Crystal, Space group, System, Theory, Remark, Result, lab value
MgMn3Hg2Te6, C2, -, r²SCAN, -, highest spin magnetic moment among all atomic sites 4.436 μ_B, -
KCu3V4O12, R-3, -, PBE+U, -, highest spin magnetic moment among all atomic sites 0.920 μ_B, -
CsUAuTe3, Cmcm, +2.4% biaxial strain parallel to (010), HSE, -, highest spin magnetic moment among all atomic sites 2.063 μ_B, -
TlCdCrBr6, P312, -, rMS-RPBEl, -, highest spin magnetic moment among all atomic sites 2.985 μ_B, -
Zr2TiVS8, P-3m1, at 4 GPa, SCAN, -, highest spin magnetic moment among all atomic sites 1.238 μ_B, -
Mg4NiO5, C2/m, spins parallel, r²SCAN, -, highest spin magnetic moment among all atomic sites 1.620 μ_B, -
Co2PdSiO4, Fmm2, "(001) biaxial strain, ε∥ = +3%, ε⊥ = 0", HSE, -, highest spin magnetic moment among all atomic sites 2.658 μ_B, -
copper(II) hexafluorozirconate, I4/m, -, r²SCAN, -, highest spin magnetic moment among all atomic sites 0.822 μ_B, -
inverse Heusler Mn2CoAl, -, -, r²SCAN, -, highest spin magnetic moment among all atomic sites 3.537 μ_B, -
W2MoVTe8, P3m1, +0.75% biaxial strain parallel to (0001), HSE, -, highest spin magnetic moment among all atomic sites 1.452 μ_B, -
γ-MnS, P63mc, at 1.5 GPa, HSE, not the ground state, highest spin magnetic moment among all atomic sites 4.504 μ_B, "MnS (wurtzite, P63mc) at ambient pressure: ordered moment = 5 μB (for Mn)"
C4H24Cl2N8NiO8S4, P-1, -, MGGAC, -, highest spin magnetic moment among all atomic sites 1.668 μ_B, -
iron antimonate, I4_1md, +1.2% biaxial strain parallel to (001), HSE03, doubtful: the result may have an error that comes from the set-up or the analysis, highest spin magnetic moment among all atomic sites 4.166 μ_B, -
Sc4CoCu3, P4/mmm, -3.6% biaxial strain parallel to (001), HSE, doubtful, highest spin magnetic moment among all atomic sites 1.440 μ_B, -
Am2O2BrCl, P4mm, +1% biaxial strain parallel to (100), HSE, -, highest spin magnetic moment among all atomic sites 5.975 μ_B, -
Au2Co2TeO6, C2/m, +4.5% biaxial strain parallel to (010), r²SCAN, -, highest spin magnetic moment among all atomic sites 2.672 μ_B; average in-plane stress (tensile positive) 8.679 GPa, -
Ca2NiN2, I4/mmm, strained +3.6% in shear between [001] and [110], mBEEF, -, highest spin magnetic moment among all atomic sites 1.104 μ_B, -
chromium sulfide chloride, Pmmn, -1% biaxial strain parallel to (001), DFT-LDA, -, highest spin magnetic moment among all atomic sites 2.700 μ_B; magnetocrystalline anisotropy energy E_MCA (positive favors an easy axis) -0.019 meV atom⁻¹; Ku -0.152 MJ/m³; orbital magnetic moment μL of the most magnetic species -0.028 μ_B, -
Mg4MnCd3S4Te4, Cm, "+4.5% uniaxial strain along [010], other dimensions held", AM05, -, highest spin magnetic moment among all atomic sites 4.481 μ_B, -
Gd2CN2O2, P-3m1, "(0001) biaxial strain, ε∥ = +1.6%, ε⊥ = 0", r²SCAN, -, highest spin magnetic moment among all atomic sites 6.755 μ_B; strain energy 5.351 meV atom⁻¹; average in-plane stress (tensile positive) 4.018 GPa, -
elpasolite Cs2KCrF6, -, -, DFT-LDA, -, highest spin magnetic moment among all atomic sites 2.745 μ_B, -
MnS6F2, C2/m, -, OFR2, -, highest spin magnetic moment among all atomic sites 4.503 μ_B, -
Pb2RuTaO6, P4/mmm, at 10 GPa, HSEsol, -, highest spin magnetic moment among all atomic sites 0.766 μ_B, -
lanthanum ferrite, Imma, -, vdW-DF-C09, -, highest spin magnetic moment among all atomic sites 3.612 μ_B, "LaFeO3 (orthorhombic perovskite, Pnma): ordered moment = 4.4 μB (for Fe, neutron diffraction)"
O3-lithium chromium oxide, -, magnetic moments reversed on every other (11-20) plane, PBE0, -, highest spin magnetic moment among all atomic sites 2.841 μ_B, "LiCrO2 (R-3m): ordered moment = 2.68 μB (for Cr, give or take 0.13)"
NaTbS2, R-3m, -, GGA-PBEsol, -, highest spin magnetic moment among all atomic sites 5.774 μ_B, -
GdCuOSe, P4/nmm, -, WC, -, highest spin magnetic moment among all atomic sites 6.871 μ_B, -
CrAlF6, P4/mmm, spins 120° spiral, PBEsol+U, -, highest spin magnetic moment among all atomic sites 2.921 μ_B, -
CsCoBr3, P6_3/mmc, -, r²SCAN, -, highest spin magnetic moment among all atomic sites 2.585 μ_B, -
In2VF6, C2/m, in the ferromagnetic phase, LDA+U, -, highest spin magnetic moment among all atomic sites 1.029 μ_B, -
Ca2Ti2As2OCl2, I4/mmm, -1.5% biaxial strain parallel to (001), HSE, -, highest spin magnetic moment among all atomic sites 0.779 μ_B, -
CrHfF6, I4/mmm, external pressure of 6 GPa, HSE, -, highest spin magnetic moment among all atomic sites 3.068 μ_B, -